Simulation summary

PdNiF6 in No. 148 was studied in r2SCAN+rVV10, where its largest spin moment on one atom equals 1.703 μB.
Within DFT (PBEsol), NiS (nickel(II) sulfide) in No. 131 is found to have a computed band gap of 0.0 eV. When NiS (hexagonal NiAs-type, low-temperature phase, P63/mmc) is measured, the band gap is 0.15 eV (single crystal, optical reflectivity).